Calculated properties

## rhombohedral AlLaO₃ (space group R-3c, #167)
hybrid DFT (HSE06) results
calculated lowest direct bandgap: 5.327 eV
measured: band gap 5.6 eV (single crystal, optical measurement)

## KNbSe2 (space group P63/mmc)
hybrid DFT (HSE06) results
calculated lowest direct bandgap: 1.376 eV

## Ta2Si (space group P-3m1), -3% biaxial strain in the (10-10) plane, other dimensions held
MACE-MPA-0 (machine-learned potential) results
energy difference ΔE with respect to the unstrained lattice: 56.60 meV/atom
mean in-plane stress σ∥ (positive = tensile): -19.73 GPa

## BaSrPtGe (space group R3m)
DFT (LDA) results
cell volume per atom: 32.7 Å³ per atom

## 2H-AlP, biaxially strained by -1.6% in the (0001) plane
r²SCAN50 results
calculated lowest direct bandgap: 5.892 eV
measured: unstrained AlP (F-43m): smallest direct gap 3.62 eV

## BeMgSn₂Sb₄ (beryllium magnesium tin antimonide) (space group I-42m, #121)
DFT (PBEsol) results
elastic stiffness coefficient c44: 28.15 GPa
ν_VRH: 0.299
aggregate compressional wave velocity VP: 3.803 km s⁻¹
S-wave velocity of the polycrystalline material: 2.037 km s⁻¹
θD from the mean sound velocity: 216.1 K

## RhCuAs (rhodium copper arsenide) (space group F-43m, #216)
AM05 results
formation energy per atom: -0.09 eV atom⁻¹

## Cs₂PtF₆ (cesium platinum fluoride) (space group Fm-3m, #225)
rSCAN results
calculated band gap Eg: 3.36 eV

## CsAuF₆ (cesium gold fluoride) (space group R-3, #148), biaxially strained by -2% in the (10-10) plane
hybrid DFT (HSE06) results
calculated lowest direct bandgap: 4.516 eV

## Ba₂LaRuO₆ (barium lanthanum ruthenium oxide) (space group P-1, #2), pressure: 4 GPa
DFT (PBEsol) results
remark: not the ground state; doubtful: the gap is so narrow that the bands may be crossed or inverted
calculated band gap Eg: 0.08 eV

## Ti-Pt-Al compound Ti₂PtAl₃ (space group P3m1, #156)
EAM (force field) results
remark: doubtful: it relaxed to a cell whose proportions differ from the given one's by over 8%
lowest zone-center optical phonon frequency (negative if imaginary): 39.50 cm^-1

## Cs₂MgI₄ (cesium magnesium iodide) (space group I4/mmm, #139)
hybrid DFT (HSE06) results
calculated band gap Eg: 3.55 eV

## MgVO3 (space group Cmcm), -1% uniaxial strain along [001]
AM05 results
largest local magnetic moment (spin contribution): 0.977 μB

## Ca₄TeSeF₄ (space group Cmmm, #65)
DFT (r2SCAN) results
remark: without LO-TO splitting
highest optical phonon frequency at Γ: 374 cm^-1

## Co3Si (space group P63/mmc), -1.2% uniaxial strain along [0001]
GFN1-xTB (tight binding) results
energy difference ΔE with respect to the unstrained lattice: 1.213 meV/atom
σ_uniaxial (tensile > 0): -3.795 GPa

## Cu₃YAl₂O₆ (copper yttrium aluminum oxide) (space group C2/m, #12)
MACE-MPA-0 (machine-learned potential) results
K0: 140 GPa

## V-Cu-Zn compound V₂Cu₃Zn (space group P4/mmm, #123)
PET-OMAD-S (machine-learned potential) results
remark: without LO-TO splitting
highest optical phonon frequency at Γ: 276 cm^-1

## Li₃SbSe₂Te₂ (space group Cmm2, #35)
MACE-MPA-0 (machine-learned potential) results
lowest zone-center optical phonon frequency (negative if imaginary): 42.48 cm^-1

## NaLi₂Nb₃O₆ (sodium lithium niobium oxide) (space group Cm, #8)
DFT (PBEsol) results
direction-averaged hole mass mh (harmonic mean): 0.686 m₀
Voigt–Reuss–Hill shear modulus: 85.76 GPa
aggregate Young's modulus Y (VRH): 217.5 GPa
maximum zone-centre vibrational frequency of the computational cell: 635.8 cm^-1
alloy formation enthalpy from the R3m parent compounds LiNbO₂ and NaNbO₂: 21.93 meV/atom
ν_VRH: 0.268

## CsScO₂ (cesium scandium oxide) (space group P4/nmm, #129)
DFT (r2SCAN) results
formation energy per atom: -2.93 eV atom⁻¹

## Ba-Sr-In compound Ba₂SrIn (space group P4/mmm, #123)
DFT (PBEsol) results
direction-averaged ρλ: 34.28 10⁻¹⁶ Ω m²
in-plane ρλ product: 28.07 10⁻¹⁶ Ω m²
ρλ along the c-axis: 61.51 10⁻¹⁶ Ω m²
ν_VRH: 0.231
aggregate compressional wave velocity VP: 2.521 km s⁻¹
S-wave velocity of the polycrystalline material: 1.492 km s⁻¹

## Sb₃Se₂ (space group R-3m, #166), -3.6% (0001) biaxial strain, out-of-plane dimension fixed
DFT (r2SCAN) results
D(E) averaged from about 0.2 eV below to about 0.2 eV above EF: 0.500 states/eV per atom
energy difference ΔE with respect to the unstrained lattice: 26.10 meV/atom
mean in-plane stress σ∥ (positive = tensile): -4.459 GPa

## KTaP2 (space group I-42d)
GW (G0W0 from PBEsol) results
calculated band gap Eg: 1.32 eV

## WO₃ (tungsten oxide) (space group P-42₁m, #113), biaxially strained by -2.25% in the (100) plane
hybrid DFT (HSE06) results
remark: doubtful: two programs disagree under PBEsol
nearest-neighbor distance averaged over all atoms: 1.779 Å
minimum first-shell distance around O: 1.747 Å
strain perpendicular to the (100) plane: 2.858 %

## Mg-Ga-Sn compound Mg₄GaSn (space group P4/mmm, #123)
hybrid DFT (HSE06) results
D(E) averaged from about 0.2 eV below to about 0.2 eV above EF: 0.279 states/eV per atom

## Cu₂C (copper carbide) (space group Fm-3m, #225)
DFT (r2SCAN) results
D(E) averaged from about 0.2 eV below to about 0.2 eV above EF: 0.482 states/eV per atom
mean Fermi speed: 6.957 10⁵ m/s

## YMn₂Si₂ (yttrium manganese silicide) (space group I4/mmm, #139)
mBEEF results
D(E) averaged from about 0.2 eV below to about 0.2 eV above EF: 0.544 states/eV per atom
spin polarization near the Fermi level: -35.84 %
largest local magnetic moment (spin contribution): 2.456 μB
measured: ordered moment 2.4 μB (for Mn)

## Ba-Na-Cd-In compound Ba₆NaCd₂In₃ (space group Immm, #71), biaxially strained by +2% in the (010) plane
DFT (PBEsol) results
lowest zone-center optical phonon frequency (negative if imaginary): 21.38 cm^-1

## BaLa₂Se₃ (barium lanthanum selenide) (space group P-3m1, #164)
MACE-MPA-0 (machine-learned potential) results
cell volume per atom: 30.9 Å³ per atom

## As₃GaN₄ (space group P-4m2, #115)
LAK results
remark: doubtful
D(E) averaged from about 0.2 eV below to about 0.2 eV above EF: 0.274 states/eV per atom

## Fe₃Se₄ (iron selenide) (space group Fd-3m, #227)
DFT (PBEsol) results
remark: not the ground state
D(E) averaged from about 0.4 eV below to about 0.4 eV above EF: 1.245 states/eV per atom
spin polarization near the Fermi level: -58.41 %
largest local magnetic moment (spin contribution): 1.425 μB
measured: Fe3Se4 (monoclinic Cr3S4 type, C2/m): ordered moment 2.27 μB (powder, for Fe, 4.2 K, neutron diffraction)

## YIrRh₂C (yttrium iridium rhodium carbide) (space group P4/mmm, #123)
DFT (PBEsol) results
lowest zone-center optical phonon frequency (negative if imaginary): 87.30 cm^-1